First-principles data

Q: What does LAK give for WP (tungsten phosphide) (P6̄m2)?
A: The DOS within ~0.2 eV of EF is 0.364 states/eV per atom and the average Fermi velocity is 6.977 10⁵ m/s.

Task: estimate the PBEsol result for TaWCo6 (P4/mmm) (-0.8% biaxial strain in the (001) plane).
Answer: DOS within ~0.2 eV of EF 0.939 states/eV per atom, E_strain 2.234 meV/atom and mean in-plane stress σ∥ (positive = tensile) -3.896 GPa

Task: estimate the PBE result for ZrNbO4 (P4/mmm) (+2.4% uniaxial strain along [001], other dimensions held).
Answer: DOS within ~0.2 eV of EF 0.784 states/eV per atom, E_strain 9.023 meV/atom and tension-positive uniaxial stress 11.05 GPa

Q: What does LDA give for the Ti-Ni-Al compound TiNi₂Al (Fm3̄m)?
A: The DOS within ~0.2 eV of EF is 0.841 states/eV per atom and the average Fermi velocity is 2.938 10⁵ m/s.

Task: estimate the WC result for FeB-type TiSi (Pnma).
Answer: DOS within ~0.2 eV of EF 0.298 states/eV per atom

Q: What does PBEsol give for the W-Rh compound WRh₃ (P6₃/mmc)?
A: The DOS within ~0.2 eV of EF is 0.731 states/eV per atom.

Q: What does PBE give for B2 NiAl (Pm3̄m) (+1.5% biaxial (001) strain at constant perpendicular cell length)?
A: The DOS within ~0.2 eV of EF is 0.429 states/eV per atom and the average Fermi velocity is 7.184 10⁵ m/s.

Task: estimate the LDA result for Li7Mg (P-6m2) (+1.6% biaxial strain in the (0001) plane).
Answer: DOS within ~0.2 eV of EF 0.489 states/eV per atom

Q: What does TPSS give for the Ru-Co-Ni compound RuCo₆Ni (Pm)?
A: The DOS within ~0.2 eV of EF is 1.191 states/eV per atom, the spin polarization P close to the Fermi level is -48.78 % and the max. atomic spin moment ms is 1.713 μB.

Q: What does SCAN give for NaLiFe2P2 (P4mm) (+0.5% biaxial strain in the (001) plane)?
A: The DOS within ~0.2 eV of EF is 0.396 states/eV per atom.

Q: What does PBE give for Hg2 S1 Te1 (R3m)?
A: The DOS within ~0.2 eV of EF is 0.067 states/eV per atom.

Q: What does PBE give for K2HfMoS6 (P4/mmm) (at 6 GPa) (remark: doubtful)?
A: The DOS within ~0.2 eV of EF is 0.446 states/eV per atom.

Q: What does PBE+D3(BJ)+U give for a 2D slab of CuSnO₂ (copper tin oxide) (uniaxial Δa/a0 = -1%, with a the shortest lattice vector) (remark: doubtful)?
A: The DOS within ~0.2 eV of EF is 0.235 states/eV per atom.

Q: What does PW91 give for Hf1 N5 Nb2 W1 Zr1 (Imm2)?
A: The DOS within ~0.2 eV of EF is 0.351 states/eV per atom.

Task: estimate the optB86b-vdW result for CoGaAl (F-43m).
Answer: DOS within ~0.2 eV of EF 0.648 states/eV per atom and average Fermi velocity 5.640 10⁵ m/s

Q: What does r2SCAN+SOC give for InGaAs₂ (indium gallium arsenide) (R3̄m) (fixed InGaSb₂ cell)?
A: The DOS within ~0.2 eV of EF is 0.684 states/eV per atom and the average Fermi velocity is 6.409 10⁵ m/s.

Task: estimate the PBE result for Bi₂RuFeO₆ (bismuth ruthenium iron oxide) (R3) (ε_biax = -1.5% in the (0001) plane).
Answer: DOS within ~0.2 eV of EF 0.711 states/eV per atom, max. atomic spin moment ms 3.677 μB, E_strain 3.977 meV/atom and mean in-plane stress σ∥ (positive = tensile) -3.253 GPa

Task: estimate the PBEsol result for V₂IrNiSi₂ (vanadium iridium nickel silicide) (R3m).
Answer: DOS within ~0.2 eV of EF 0.832 states/eV per atom, spin polarization P close to the Fermi level 78.06 % and max. atomic spin moment ms 0.696 μB

Task: estimate the PBE result for NiPt (R-3m).
Answer: DOS within ~0.2 eV of EF 1.538 states/eV per atom, average Fermi velocity 3.182 10⁵ m/s, spin polarization P close to the Fermi level -67.05 % and max. atomic spin moment ms 0.792 μB
In the lab, Ni0.5Pt0.5 (alloy, Fm-3m) shows an ordered moment of 0.28 μB (for Ni, magnetic diffuse neutron scattering).

Q: What does PBE give for Pb2GeSi5 (Cmm2) (-0.8% uniaxial strain along [001]) (remark: doubtful)?
A: The DOS within ~0.2 eV of EF is 0.062 states/eV per atom.

Q: What does r2SCAN give for CoAu2Cu (C2/m)?
A: The DOS within ~0.2 eV of EF is 0.484 states/eV per atom, the average Fermi velocity is 4.885 10⁵ m/s, the spin polarization P close to the Fermi level is -48.13 % and the max. atomic spin moment ms is 2.061 μB.

Task: estimate the PBEsol result for R8 Ge (+3% biaxial (0001) strain at constant perpendicular cell length).
Answer: DOS within ~0.2 eV of EF 0.169 states/eV per atom

Q: What does WC give for the Ti-Mo-Ru-Ir compound TiMoRu₃Ir₃ (P4mm) (fixed TiMoRu₃Ni₃ cell)?
A: The DOS within ~0.2 eV of EF is 0.713 states/eV per atom.

Q: What does GFN1-xTB (tight binding) give for C2 Ge2 Si3 Sn1 (Cmm2) (5 GPa)?
A: The DOS within ~0.2 eV of EF is 0.252 states/eV per atom.